DFT results

HSE06 predicts that N2ScY (P4mm) has a V/N of 13.0 Å³ per atom.

r²SCAN+SOC gives SiTaZr (I4/mmm) a V/N of 18.1 Å³ per atom.

MACE-MPA-0 (machine-learned potential) predicts that RbMg4Sb3 (P4/mmm) (at 2 GPa) has a V/N of 29.5 Å³ per atom.

HSE06 gives Y2Ni4Si2AsP (Amm2) a V/N of 14.7 Å³ per atom.

HISS+SOC gives CLaN2O2Y (P3m1) (under 10 GPa) a V/N of 14.1 Å³ per atom.

PBEsol gives L10 PtZn a V/N of 14.0 Å³ per atom. Measurements on it find a volume of 14.40 Å³/atom (diffraction).

LDA gives elemental nitrogen (P6_3/mmc) (+4.5% [11-20] uniaxial strain) a V/N of 18.1 Å³ per atom.

optB88-vdW gives MoSeTe (Pm) a V/N of 24.9 Å³ per atom.

MACE-MPA-0 (machine-learned potential) predicts that Bi2Mg4O (I4/mmm) has a V/N of 20.3 Å³ per atom.

SevenNet-l3i5 (machine-learned potential) predicts that t-lanthanum orthoniobate has a V/N of 14.5 Å³ per atom. When LaNbO4 (C2/c) is measured, the volume is 13.85 Å³/atom (diffraction).

r2SCAN gives GaTi6Zn (Pm-3) a V/N of 16.0 Å³ per atom.

PBEsol predicts that CaF2-type nickel disilicide ((001) plane strained biaxially by +1%) has a V/N of 13.1 Å³ per atom. When unstrained NiSi2 (Fm-3m) is measured, the volume is 13.17 Å³/atom (diffraction).

r²SCAN+D3(BJ) predicts that GeSi3TiZr (C2) has a V/N of 15.5 Å³ per atom.

HISS+SOC predicts that Ba2ScSr (F-43m) has a V/N of 48.7 Å³ per atom.

r2SCAN gives Cu2MgSc (P6_3/mmc) a V/N of 16.6 Å³ per atom.

PBEsol gives CsCaP (P4/nmm) (+0.5% biaxial strain in the (001) plane) a V/N of 33.6 Å³ per atom.

HSE06 gives Nb2Ti6VZn3 (Cmmm) ((001) plane strained biaxially by +2.4%) a V/N of 16.4 Å³ per atom.

PBEsol gives Ge2Hf3SiW3 (P-62m) a V/N of 16.5 Å³ per atom.

GFN1-xTB (tight binding) predicts that 1T-NbS2 (P-3m1) (remark: doubtful: it relaxed to a cell whose proportions differ from the given one's by over 8%) has a V/N of 15.3 Å³ per atom.

MACE-MPA-0 (machine-learned potential) gives Ge4SiSn (Imm2) (under 1.5 GPa) a V/N of 24.0 Å³ per atom.

PBEsol gives Pb4HgSTe4 (R-3m) a V/N of 30.5 Å³ per atom.

PBEsol predicts that zinc-blende indium mononitride ((110) plane strained biaxially by -1.5%) has a V/N of 15.2 Å³ per atom. In experiments on unstrained InN (P63mc), the volume is 15.39 Å³/atom (diffraction).

r2SCAN gives Ga3In2Sb5 (R3m) a V/N of 31.4 Å³ per atom.

SCAN gives SrGe2 (R-3m) a V/N of 26.5 Å³ per atom. Experiment gives SrGe2 (P-3m1) a volume of 25.11 Å³/atom (diffraction).

MACE-MPA-0 (machine-learned potential) predicts that NiRhAl3 (Cmcm) has a V/N of 13.4 Å³ per atom.

PET-MAD-S 1.6 (machine-learned potential) gives BaF6Fr2Sr (Fm-3m) ((111) plane strained biaxially by -1%) a V/N of 24.1 Å³ per atom.

TM predicts that CrB-type nickel monoboride (-1.5% [010] uniaxial strain) has a V/N of 7.8 Å³ per atom. When unstrained NiB (Cmcm) is measured, the volume is 8.02 Å³/atom (diffraction).

SCAN+rVV10 predicts that HfGeN2O (I4mm) has a V/N of 15.0 Å³ per atom.

PET-OMat-S (machine-learned potential) gives SSe3Si2 (C2) a V/N of 26.7 Å³ per atom.

MACE-MPA-0 (machine-learned potential) predicts that Bi2BrS4Tm (P4/mmm) has a V/N of 26.2 Å³ per atom.

MACE-MPA-0 (machine-learned potential) predicts that Al3As4GaIn2Sb2 (Cm) has a V/N of 27.4 Å³ per atom.

rVV10 gives AgGaP2Se6 (C2) a V/N of 24.7 Å³ per atom. In experiments on AgGaP2Se6 (P-31c), the volume is 23.44 Å³/atom (diffraction).